Computed values

We ran TASK on Ge2SSe [P2_1/c, #14] and found that its orientationally averaged effective hole mass (harmonic average) is 0.443 mₑ. When Ba2YInSe5 [Cmc2_1, #36] (+3% (001) biaxial strain) is calculated with PBEsol, the average volume per atom is 29.9 A^3/atom. As measured, unstrained Ba2YInSe5 (Cmc21) has a volume of 29.37 Å³/atom (153 K, diffraction). When RhCuAl2 [P4/mmm] (+1% biaxial strain in the (001) plane) is calculated with WC, the density of electronic states g(E) within roughly 0.2 eV on either side of the Fermi level is 0.319 states/eV per atom and the ⟨vF⟩ is 6.718 10⁵ m/s. We ran PET-OMat-S (machine-learned potential) on Ca2MgPdCd [Imm2, #44] and found that its average volume per atom is 26.0 A^3/atom.